Calculated properties

revPBE+D3 predicts that Fe3Al2Si4 in Cmcm has a μ_spin(Fe) of 0.00 Bohr magnetons. optB86b-vdW predicts that α-ThSi2-type LaSi2 has a mean atomic volume of 21.5 Å3/atom. HSE06 gives η-TiNi3 in P63/mmc a formation enthalpy of -0.41 eV/atom. When TiNi3 (P63/mmc) is measured, the formation enthalpy is -140.16 kJ/mol (298 K). vdW-DF-cx predicts that γ-CuBr in F-43m (remark: without LO-TO splitting) has an ω_max(Γ) of 139 cm^-1. Measurements on it find a highest zone-centre phonon of 135 cm⁻¹ (77 K, inelastic neutron scattering). r²SCAN+D4 gives Na2Ti3O7 in P21/m a computed bandgap energy of 3.59 eV. When Na2Ti3O7 (P21/m) is measured, the optical gap is 3.7 eV (pristine, undoped, UV-vis diffuse reflectance). r²SCAN+rVV10 predicts that Ca12Al14O33 in I-4 (remark: without LO-TO splitting) has an ω_max(Γ) of 939 cm^-1. PBE predicts that tetragonal Cd3P2 has a unit cell dimension a of 8.864 Å and a lattice parameter c of 12.449 Å. Measurements on Cd3P2 (P42/nmc) find a = 8.764 Å (tetragonal). r²SCAN0 gives BiCdO2Cl in P21/m (on the r2SCAN+rVV10 structure) a computed bandgap energy of 5.20 eV. r²SCAN+D3 predicts that MgTe2O5 in Pbcn (remark: of the electrons alone, at long wavelengths) has an optical refractive index of 2.05 and an optical anisotropy Δn of 0.143. B3LYP predicts that PbBi2S4 in Pnma (remark: it relaxed far from the starting structure) has a computed bandgap energy of 2.08 eV. B3LYP gives CaZnOS in P63mc (on the r2SCAN structure) a computed smallest valence-to-conduction band separation at the same k-point of 4.41 eV. Experimentally, CaZnOS (P63mc) has a band gap of 3.7 eV (hexagonal). PBE+U gives K3Mo10O30 in C2/m a magnetic moment of 0.02 μB/atom. B3LYP, Reuss's bound, as under hydrostatic pressure predicts that monazite-type PbCrO4 has a K0 of 23 GPa. When it is measured, the bulk modulus is 57 GPa (powder, 295 K, X-ray diffraction in a diamond cell). vdW-DF2 predicts that BGO (Bi4Ge3O12) has a unit cell dimension a of 10.861 Å. Measurements on Bi4Ge3O12 (I-43d) find a = 10.52 Å. r²SCAN gives antifluorite Na2Se a cohesive energy of 2.84 eV/atom. Measurements on Na2Se (Fm-3m) find a cohesive energy of 2.72 eV per atom (heats of formation). PBEsol gives Na2O2 in P-62m a mean atomic volume of 12.3 Å3/atom. In the lab, it shows a volume of 12.48 Å³/atom (diffraction). PBE gives C15 TaCo2 a μ_spin(Co) of 0.37 Bohr magnetons. CAM-B3LYP predicts that Ba2InSbSe5 in Cmc21 (on the r2SCAN+rVV10 structure) has a computed bandgap energy of 3.82 eV. As measured, Ba2InSbSe5 (Cmc21) has a band gap of 1.92 eV (powder). r²SCAN+rVV10 predicts that ZnTe has an ωTO(Γ) of 181 cm^-1. Experimentally, it has a zone-centre TO phonon of 177 cm⁻¹ (zincblende, bulk sample). B3LYP gives gamma-TiAl in P4/mmm a μ_spin(Ti) of 0.98 Bohr magnetons. r²SCAN gives CsCl-type TiRu a formation enthalpy of -0.84 eV/atom. In experiments on it, the formation enthalpy is -154 kJ/mol (by calorimetry). B3LYP gives 2H-MoSe2 in P63/mmc (remark: it relaxed far from the starting structure; of the electrons alone, at long wavelengths) an optical refractive index of 2.85 and an optical anisotropy Δn of 1.82. In experiments on MoSe2 (P63/mmc), the refractive index is 4.93 (2H, at 590 nm, Kramers-Kronig reflectivity) and the size of the birefringence is 1.44 (layered, uniaxial, at 1550 nm, optically negative, spectroscopic ellipsometry). RPBE predicts that FePS3 in C2/m has a μ_spin(Fe) of 3.33 Bohr magnetons. In the lab, it shows an ordered moment of 4.52 μB (monoclinic layered, single crystal, for Fe, 2 K, single-crystal neutron diffraction). rVV10 gives CeCo3B2 in P6/mmm a mean atomic volume of 11.3 Å3/atom. Experiment gives it a volume of 11.23 Å³/atom (diffraction). PET-OMATPES (a learned potential that was trained on r²SCAN), at its own relaxed structure and not DFT's gives Co2B in I4/mcm a mean atomic volume of 8.6 Å3/atom. Measurements on it find a volume of 8.85 Å³/atom (diffraction). vdW-DF3-opt2 predicts that demicheleite-(I) (BiSI) has a computed bandgap energy of 1.62 eV. Experimentally, it has a band gap of 1.5 eV (powder, room-temperature diffuse reflectance). r²SCAN+rVV10 gives rutile TiO2 a cohesive energy of 6.91 eV/atom. Measurements on TiO2 (P42/mnm) find a cohesive energy of 6.6 eV per atom (rutile). r²SCAN0 predicts that cubic BAs has a mean atomic volume of 13.5 Å3/atom. Measurements on BAs (F-43m) find a volume of 13.63 Å³/atom (diffraction). PBE+D3 gives B2 CuZn a mean atomic volume of 12.3 Å3/atom. Experiment gives CuZn (Pm-3m) a volume of 12.77 Å³/atom (diffraction). PBE gives NaH3Se2O6 in P21/c a computed bandgap energy of 4.29 eV. In experiments on it, the optical gap is 4.95 eV (α, single crystal, 293 K, optical absorption edge). PBE+D3 gives α-WC a K0 of 402 GPa. As measured, WC (P-6m2) has a bulk modulus of 411.8 GPa (powder, synchrotron XRD in a diamond anvil cell to 50 GPa). RPBE predicts that cubic Laves phase YbAl2 has a mean atomic volume of 21.0 Å3/atom.